First-principles data

Calculations on Ni$_{3}$MnHf$_{2}$ (R$\bar{3}$m) with PBEsol yield a formation energy per atom of -0.4 eV/atom.
Calculations on Al$_{5}$In$_{2}$As$_{4}$Sb$_{3}$ (R3m) with PET-OMat-S (machine-learned potential) yield a formation energy per atom of -0.2 eV/atom.
With LDA, we obtain for AlSe (aluminum monoselenide) (I4/mmm) a formation energy per atom of -0.6 eV/atom.
With r²SCAN, we obtain for MoTaC$_{2}$ (P$\bar{6}$m2) a formation energy per atom of -0.3 eV/atom.
Calculations on Zn$_{4}$Pd$_{4}$La$_{3}$ (Immm) with HSE06 yield a formation energy per atom of -0.8 eV/atom.
With optB88-vdW, we obtain for CuAlTe2 (R3m) a formation energy per atom of -0.3 eV/atom.
Calculations on AuNiBa$_{4}$ (C2/m) with HSE06 yield a formation energy per atom of -0.2 eV/atom.
Calculations on ZrNbIr10 (C2/m) with r2SCAN+SOC (remark: doubtful: it includes the strain energy of another functional's geometry) yield a formation energy per atom of -0.4 eV/atom.
With HSE06, we obtain for WFeP$_{2}$ (P$\bar{6}$m2) (remark: doubtful: it includes the strain energy of another functional's geometry) a formation energy per atom of -0.1 eV/atom.
With PBEsol, we obtain for Al$_{2}$GaLa$_{2}$Sb (P$\bar{6}$m2) a formation energy per atom of -0.6 eV/atom.
Calculations on CdBa$_{3}$O$_{4}$ (Cmmm) with LDA yield a formation energy per atom of -2.4 eV/atom.
With HSE06, we obtain for IrSn2 (Fm-3m) a formation energy per atom of -0.4 eV/atom.
With WC, we obtain for Au6In2Sn (C2/m) (remark: doubtful: it relaxed to a cell whose proportions differ from the given one's by over 8%) a formation energy per atom of -0.1 eV/atom.
Calculations on BiIn$_{2}$Ni$_{5}$ (I4/mmm) with PBEsol yield a formation energy per atom of 0.1 eV/atom.
Calculations on Co$_{2}$CaAs$_{2}$ (I4/mmm) with PBEsol yield a formation energy per atom of -0.7 eV/atom.
Calculations on rhombohedral Y4Pd2ZnGa (R-3m, No. 166) with r2SCAN+rVV10 yield a formation energy per atom of -0.7 eV/atom.
Calculations on RbAuCl$_{4}$ (rubidium tetrachloroaurate) (P2$_{1}$/c) with PET-OMAD-S+D3(BJ) (machine-learned potential) yield a formation energy per atom of -1.0 eV/atom. Experiment gives RbAuCl4 (C2/c) a formation enthalpy of -614 kJ/mol (isoperibol solution calorimetry).
Calculations on HfMo3Se2Te6 (P3m1) with r2SCAN+rVV10 yield a formation energy per atom of -0.5 eV/atom.
Calculations on LiF$_{2}$H (R$\bar{3}$m) with LDA yield a formation energy per atom of -2.5 eV/atom. In the lab, it shows a formation enthalpy of -225.22 kcal/mol (298 K).
With WC, we obtain for CdSrRb$_{2}$Sb$_{2}$ (P$\bar{4}$m2) (remark: doubtful: it includes the strain energy of another functional's geometry) a formation energy per atom of -0.6 eV/atom.
Calculations on Cs$_{2}$SnF$_{6}$ (cesium hexafluorostannate) (Fm$\bar{3}$m) with PET-MAD-S 1.6+D3(BJ) (machine-learned potential) yield a formation energy per atom of -3.0 eV/atom.
Calculations on Fe$_{2}$Sb$_{3}$ (R$\bar{3}$c) with SevenNet-0 (machine-learned potential) (remark: doubtful: it relaxed to a cell whose proportions differ from the given one's by over 8%) yield a formation energy per atom of -0.1 eV/atom.
Calculations on Ni$_{2}$Cu$_{2}$TiLa (P$\bar{3}$m1) with r²SCAN yield a formation energy per atom of -0.2 eV/atom.
Calculations on Al$_{3}$B$_{3}$Sb$_{4}$As$_{2}$ (P3m1) with SG4 yield a formation energy per atom of 0.3 eV/atom.